LDA predicts that Ga4GeTe7 [P-3m1, #164] (in the Sc4GeTe7 lattice) has a D(E) averaged from about 0.4 eV below to about 0.4 eV above EF of 0.441 states/eV per atom.
PBE+D3(BJ) predicts that 1T-PtSe2 [P-3m1] has a cell volume per atom of 19.7 A^3/atom. In the lab, it shows a volume of 20.18 Å³/atom (diffraction).
r²SCAN gives Al4Ni2Ru2Mo [P3m1, #156] a D(E) averaged from about 0.2 eV below to about 0.2 eV above EF of 0.701 states/eV per atom.
GGA-PBE gives NiFe2 [Fmmm, #69] a cell volume per atom of 11.4 A^3/atom.
SevenNet-l3i5 (machine-learned potential) predicts that Th3Si2 [P4/mbm] (-1% biaxial strain in the (100) plane) (remark: without LO-TO splitting) has a highest-frequency Γ mode without LO–TO splitting of 318 cm⁻¹.
GGA-PBEsol predicts that PbCs2O3 [Cmcm, #63] has a conduction-band effective mass of 0.44 mₑ.
GGA-PBEsol gives La2Co2O3Se2 [I4/mmm] (no spin) a lattice parameter a of 3.983 Å, a length of lattice vector c of 16.92 Å, a calculated density of 7.446 g/cm³ and an average nearest-neighbor distance of 2.260 Å. Measurements on La2Co2O3Se2 (I4/mmm) find a = 4.061, c = 18.384 Å (300 K, diffraction).
HSE06@PBE predicts that wurtzite GaN [P63mc, #186] ((10-10) biaxial strain, ε = +0.8%) has a calculated minimum vertical band gap of 2.774 eV. Experimentally, unstrained GaN (wurtzite, P63mc) has a band gap of 3.4 eV (at Γ).
GGA-PBE gives TaLuO4 [I-4m2, #119] (remark: doubtful) a conduction-band effective mass of 0.49 mₑ.
r²SCAN gives RuZrSr2O6 [I4/m, #87] (external pressure of 3 GPa) a magnetic moment per atom of 0.20 μ_B/atom.
PBE+U gives Mg2NiSi2O7 [P-421m] a lattice parameter a of 7.543 Å and a length of lattice vector c of 5.025 Å.
GGA-PBEsol predicts that Co8Si3Ge [Pm] (-3% uniaxial strain along [010], other dimensions held) (remark: doubtful) has a strain energy of 12.98 meV per atom.
PET-MAD-S 1.6 (machine-learned potential) gives PbCuBaO4 [I4mm, #107] ((100) biaxial strain, ε = +1.5%) a cell volume per atom of 14.3 A^3/atom.
r²SCAN predicts that NiCO3 [R-3c, #167] (remark: doubtful) has a directional harmonic mean hole mass ⟨1/mh*⟩⁻¹ of 3.405 mₑ.
GGA-PBE gives Li4CoF7 [F-43m] (remark: doubtful) a D(E) averaged from about 0.4 eV below to about 0.4 eV above EF of 0.326 states/eV per atom and an electron spin polarization in an energy window around EF of -96.55 %.
RPBE predicts that a sheet of As2Se3 (in the Sb2Se3 lattice) has a calculated minimum vertical band gap of 0.489 eV.